Calculated properties

1. BeThN2 (space group I-42d): r2SCAN+rVV10 hole mass in the heaviest direction 2.15 mₑ, holes' distance to the next band at their edge 0.30 eV, electrons' least distance to the next band, among the states near their edge 0.73 eV, holes' least distance to the next band, among the states near their edge 0.23 eV, distance from the electrons' edge to the other spin's 0.00 eV, distance from the holes' edge to the other spin's 0.00 eV
2. CuNa₂O₂Rb (space group #58): r2SCAN volume 17.8 Å³ per atom
3. CaLaFe4B4 (space group P4/mmm): r2SCAN+rVV10 volume 13.2 Å³ per atom
4. C₄N₄PtZn (space group #111): r2SCAN volume 16.1 Å³ per atom
5. Br₄Li₂Mn (space group #82): r2SCAN+U theoretical band gap 4.33 eV
6. (HF)3(NF3) (space group R-3): the Bethe-Salpeter equation for an X-ray absorption spectrum (on r2SCAN's bands) cross-section at the first peak of the N K edge by the Bethe-Salpeter equation 25.222 Mb
7. CuSi₃Y₂ (space group #191): r2SCAN density 4.82 g/cm³, energy above competing phases 12 meV/atom, cohesive energy 5.14 eV/atom, states at Fermi level 0.31 per eV per atom
8. AlNiY (space group #189): r2SCAN theoretical band gap 0.00 eV
9. CaHHgRh (space group #187): r2SCAN formation energy -0.48 eV per atom
10. CCdZr₃ (space group #63): r2SCAN+rVV10, from the optical spectrum plasma energy of the free electrons 3.12 eV
11. Li4P2O7 (space group P-1): r2SCAN lattice thermal conductivity in its best direction at 300 K by the Boltzmann equation in r2SCAN 6.26 W/(m K), free path beyond which half of the heat is carried at 300 K by the Boltzmann equation in r2SCAN 55.8 nm, mean lattice thermal conductivity with one isotope of each element at 300 K by the Boltzmann equation in r2SCAN 5.76 W/(m K), share of the heat-carrying phonons' scattering that is by four-phonon collisions at 300 K by the Boltzmann equation in r2SCAN 15 %
12. LaBiNb2O8 (space group C2), wavelength: 1064: at 1064 nm, r2SCAN carried to HSE06's gap by Miller's rule phase-matched effective d at 1064 nm in the best direction 4.05 pm/V, phase-matched d²/n³ at 1064 nm 1.545 pm²/V², powder's d at 1064 nm 5.27 pm/V, largest d for like polarisations at 1064 nm 7.78 pm/V
13. Ba₂O₆PaY (space group #148): r2SCAN formation energy -3.64 eV per atom
14. Br₂CdSb₂ (space group #164): HSE06 theoretical band gap 1.31 eV
15. Ba₂HfO₆Sn (space group #123): a calculation of effective masses (r2SCAN on HSE06's structure, without spin-orbit coupling) mean hole mass 2.00 mₑ, density-of-states mass of the electrons 0.41 mₑ, electron mass in the lightest direction 0.34 mₑ, electron mass in the heaviest direction 0.53 mₑ, electrons' distance to the next band at their edge 1.05 eV, density-of-states mass of the holes 5.41 mₑ
16. MgNi2Sn (space group Fm-3m): PBE volume 14.8 Å³ per atom [experiment: volume 14.17 Å³/atom (diffraction)]
17. BaMn₂P₂ (space group #139): r2SCAN+rVV10 density 4.91 g/cm³, energy above competing phases -209 meV/atom, cohesive energy 4.31 eV/atom
18. O₂Ti-II: r2SCAN static dielectric constant 64.8 [experiment: O2Ti (rutile, P42/mnm): static permittivity 173 (single crystal, along the principal crystal axis)]
19. LiHgBi (space group F-43m): r2SCAN volume 27.3 Å³ per atom
20. ordered PdCd₀.₅Zn₀.₅ (space group #123): r2SCAN volume 15.4 Å³ per atom
21. MnPSi (space group #12): r2SCAN theoretical least direct gap 0.65 eV
22. WMo2Se6 (space group P3m1): r2SCAN+D4 density 7.53 g/cm³, energy above competing phases 1 meV/atom
23. AsLiO₇P₂ (space group #1): r2SCAN density 3.23 g/cm³, energy above competing phases 60 meV/atom, cohesive energy 4.91 eV/atom
24. double perovskite Ba₂NbO₆Sc (space group #225): r2SCAN, from the elastic constants longitudinal sound speed of a polycrystal 6.98 km/s, shear sound speed of a polycrystal 4.08 km/s, Debye temperature from the elastic constants 559 K